Simulation summary

Formula & Space group & Case & Functional & Remark & Result & experiment \\
\hline
Cu$_{2}$SrSb$_{2}$ & P4/nmm & - & GGA-PBEsol & - & cell volume per atom 21.7 Å3/atom & - \\
Al8P3As5 & Cm & neutral Al vacancy (site 1 of 8), 32-atom cell, from the pure elements & PBE+D3(BJ) & doubtful: it includes the strain energy of another functional's geometry & E$_{form}$ 4.10 eV & - \\
bct In(001) & - & 18.3 Å thick film & optB88-vdW & doubtful & electronic density of states near the Fermi level (within about 0.2 eV) 0.631 states/eV per atom & - \\
Fe & Fm-3m & - & PW91 & doubtful & cell volume per atom 10.3 Å3/atom & volume 11.58 Å³/atom (diffraction) \\